Computed values

Within DFT-PBEsol, hcp Zn in P63/mmc is found to have a resistivity times mean free path, ρλ (in the basal plane) of 10.42 10⁻¹⁶ Ω m² and a resistivity times mean free path, ρλ (along c) of 7.457 10⁻¹⁶ Ω m². Within DFT-PBEsol, ε-FeSi-type NiSi (under uniaxial strain of -1% in the [001] direction) is found to have a volume of 11.1 Å³/atom. As measured, unstrained NiSi (Pnma) has a volume of 12.09 Å³/atom (diffraction). Within SevenNet-0 (machine-learned potential), BaPt$_5$ in P6/mmm, no. 191 ((0001) in-plane biaxial strain of +1.5%, no out-of-plane cell relaxation) is found to have an energy relative to the unstrained cell of 7.691 meV/atom and a mean in-plane stress, positive in tension of 3.914 GPa. Ti$_3$SnO$_8$ in C2/m, no. 12 was studied in rigid-ion Morse (force field), where its volume equals 10.8 Å³/atom. LaCl$_3$ in Fm$\bar{3}$m, no. 225 was studied in SCAN, where its volume equals 22.4 Å³/atom. Within DFT-PBE, Pb$_6$S$_3$SeTe$_2$ in P2/m, no. 10 is found to have a shortest distance from S to its first shell of neighbours of 2.989 Å and a longest distance from S to its first shell of neighbours of 3.110 Å. Within DFT-PBEsol, BeVMn in Ama2, no. 40 (biaxially strained by +1% in the (001) plane) is found to have a longest distance from Mn to its first shell of neighbours of 2.675 Å and a strain normal to the (001) plane of -0.717 %. Within PBE+D4, gray As in R-3m (+1.2% uniaxial strain along [1-100]) is found to have a volume of 21.0 Å³/atom. When unstrained As (R-3m) is measured, the volume is 21.53 Å³/atom (diffraction).